Computed values

Compound & Symmetry & Case & Functional & θD from the mean sound velocity [K] & measured \\
\hline
titanium hydride (TiH₂) & #139 & same cell size and shape as ZrH₂ & DFT-PBEsol & 503.1 & - \\
In₃NPAs & #156 & - & DFT (r2SCAN) & 268.2 & - \\
molybdenum (Mo) & #229 & - & DFT-PBEsol & 467.3 & Debye temperature = 440 K (calorimetric, low-temperature limit) \\
Zr2CB & P4/mmm & - & DFT-PBEsol & 619.4 & - \\
WC-type molybdenum monocarbide & - & - & DFT-PBEsol & 823.5 & MoC (phase not stated): Debye temperature = 620 K \\
Mg3P2 & P-3m1 & - & DFT-PBE & 435.6 & - \\
Pd & Fm-3m & - & PET-MAD-S 1.6 (machine-learned potential) & 249.1 & Debye temperature = 274 K (compiled low-temperature limit) \\
MgCdZnS3 & P3m1 & - & DFT-PBEsol & 283.7 & - \\